Simulation summary

At the r²SCAN level, Na3NiSbO5 [C2/m] shows an enthalpy of formation of -1.71 eV per atom.
According to r²SCAN+rVV10, scheelite-type BaMoO4 has an incompressibility of 68 GPa. In experiments on BaMoO4 (I41/a), the bulk modulus is 56 GPa (scheelite, high-pressure synchrotron powder X-ray diffraction).